Compound  Symmetry  Case  Functional  Remark  Result  lab value
Be3Cd2Zn2Se7  #8  substitutional As on the Se site (site 2 of 7), 1 of 21 replaced  SevenNet-0 (machine-learned potential)  -  energy of substitution 1.41 eV  -
BaSr2CaZr2Ti2O12  #160  -  rigid-ion Morse (force field)  -  ω_max(Γ) of the simulation cell 998.9 1/cm  -
Ta2MoVS8  #25  neutral vacant S site (next to 1 Mo and 2 Ta), 24-atom cell, μi = μi(pure element)  PET-OMat-S (machine-learned potential)  doubtful: it includes the strain energy of another functional's geometry  E_form 2.74 eV  -
(100) Cd3Zn2S2Te3 surface  #44  8.6 Å thick  HSE06 hybrid DFT  -  calculated min. direct gap 1.971 eV  -
HfTaSi  P4/mbm  -  BEEF-vdW  -  density of electronic states g(E) within roughly 0.4 eV on either side of the Fermi level 0.515 states/eV per atom  -
HPbOI  -  substitutional P on the O site in a sheet, 25% P doping  r2SCAN+rVV10  doubtful  total spin magnetic moment of the cell 0.167 μ_B; largest local spin magnetic moment μ_spin 0.034 μ_B  -
defect chalcopyrite CdAl2S4  I-4  Ge substituting for Al (site 2 of 2), 1 in 10  SCAN  doubtful: it includes the strain energy of another functional's geometry  energy of substitution 3.43 eV  -
Y2Co3Ge  #166  neutral vacant Y site, 24 atoms/cell  r2SCAN meta-GGA  -  mean outward displacement of first-shell atoms from the defect site -0.042 Å; displacement d_max of the most displaced host atom 0.756 Å  -
Ni3Sn  P63/mmc  Co substituting for Sn, 1 in 6  r2SCAN+rVV10  -  density of electronic states g(E) within roughly 0.4 eV on either side of the Fermi level 0.872 states/eV per atom; spin polarization ratio near the Fermi energy -35.25 %; total spin magnetic moment of the cell 5.387 μ_B; largest local spin magnetic moment μ_spin 2.213 μ_B  -
AgZn3InS5  #1  substitutional Cd on the Zn site (site 1 of 6), 1 of 12 replaced  HSE06 hybrid DFT  -  unit-cell edge length a 6.484 Å; b 6.869 Å; c-axis length 10.47 Å; mean distance between the dopant and its 4 nearest neighbours 2.524 Å; relative variation of the volume per atom 1.236 %  -
NbO2  P-1  -  HSE06 hybrid DFT  doubtful: it includes the strain energy of another functional's geometry  heat of formation -2.62 eV atom⁻¹  Nb2O4 (I41/a): formation enthalpy -387.8 kcal/mol (298 K)
SiBiTe3  -  neutral Te antisite on the Bi site in a sheet, 30 atoms/cell  r2SCAN meta-GGA  -  geometric thickness (center to center of the outermost atoms) 3.994 Å; mean outward displacement of first-shell atoms from the defect site -0.017 Å; displacement d_max of the most displaced host atom 0.031 Å  -
MoCo2Al  P4/mmm  (110) surface, 3.8 Å film  DFT-LDA  -  density of electronic states g(E) within roughly 0.2 eV on either side of the Fermi level 1.182 states/eV per atom  -
Cu14ZnIn  #123  neutral vacant Cu site (site 1 of 5), 32-atom cell, μi = μi(pure element)  DFT-LDA  doubtful: it includes the strain energy of another functional's geometry  E_form 1.73 eV  -
kagome-staircase Ni3V2O8  -  -  optB88-vdW  -  largest local spin magnetic moment μ_spin 1.509 μ_B  ordered moment 2.4 μB (single crystal, for Ni, 0.1 K, single-crystal neutron diffraction)
(10-10) IrPd2Te6 surface  #162  12.3 Å thick  DFT-LDA  -  work function Φ 5.08 eV  -